With r2SCAN+U, we obtain for TaMoO₅ (#15) a mean atomic volume of 12.1 Å³ per atom.
Calculations on Y2ScNi3Si3 (P-6m2) with DFT (r2SCAN) yield a mean atomic volume of 16.8 Å³ per atom.
With DFT (r2SCAN), we obtain for La₃Os₃O₁₁ (#201) a mean atomic volume of 12.4 Å³ per atom.
Calculations on Rb₂ZnCr₂Se₄ (#134) with r2SCAN+rVV10 yield a mean atomic volume of 26.8 Å³ per atom.
With DFT (r2SCAN), we obtain for IrSiO₄ (#4) a mean atomic volume of 11.2 Å³ per atom.
With r2SCAN+U, we obtain for Li₂MgO₂ (#73) (ISPIN = 1) a mean atomic volume of 10.0 Å³ per atom.
Calculations on GeSi₂Te₅ (#14) with r2SCAN+rVV10 yield a mean atomic volume of 34.3 Å³ per atom.
Calculations on Tc₄GeAs₃ (#146) (ISPIN = 1) with DFT (r2SCAN) yield a mean atomic volume of 15.0 Å³ per atom.
With DFT (r2SCAN), we obtain for V₄Si (#84) a mean atomic volume of 12.9 Å³ per atom.
With r2SCAN+rVV10, we obtain for Pd₃SnO₅ (#15) (ISPIN = 1) a mean atomic volume of 12.4 Å³ per atom.
Calculations on NbO₂ (niobium dioxide) (#62) with DFT (r2SCAN) yield a mean atomic volume of 12.7 Å³ per atom. As measured, NbO2 (I41/a) has a volume of 11.59 Å³/atom (diffraction).
With DFT (r2SCAN), we obtain for AlNb₃O₆ (#160) a mean atomic volume of 11.9 Å³ per atom.
Calculations on GaAl₂MoTe₆ (#62) with r2SCAN+rVV10 yield a mean atomic volume of 28.4 Å³ per atom.
With r2SCANh, we obtain for Zn2HfSnW2O12 (P21212) a mean atomic volume of 11.3 Å³ per atom.
With DFT (r2SCAN), we obtain for CdTe (Pbca) a mean atomic volume of 36.0 Å³ per atom. When CdTe (F-43m) is measured, the volume is 34.01 Å³/atom (diffraction).
Calculations on Y₄Fe₃CoB₄ (#115) with DFT (r2SCAN) yield a mean atomic volume of 15.9 Å³ per atom.
With r2SCAN+rVV10, we obtain for Cd2Ga3P3Se2 (Cmc21) a mean atomic volume of 23.0 Å³ per atom.
With DFT (r2SCAN), we obtain for Li₂Sc₃P₃S (#160) a mean atomic volume of 17.6 Å³ per atom.
With DFT (r2SCAN), we obtain for CsSr₄YAs₄ (#1) (ISPIN = 1) a mean atomic volume of 41.8 Å³ per atom.
Calculations on AgAuCF₆ (#2) with r2SCAN+rVV10 yield a mean atomic volume of 13.6 Å³ per atom.
With DFT (r2SCAN), we obtain for ZnNbF₆ (#87) a mean atomic volume of 13.8 Å³ per atom.
Calculations on Ba₂IrO₅ (#62) with DFT (r2SCAN) yield a mean atomic volume of 15.1 Å³ per atom.
Calculations on ScMnInBi₃ (#129) with r2SCAN+rVV10 yield a mean atomic volume of 24.8 Å³ per atom.
Calculations on U2Ir3Si (P63/mmc) with DFT (r2SCAN) yield a mean atomic volume of 17.1 Å³ per atom.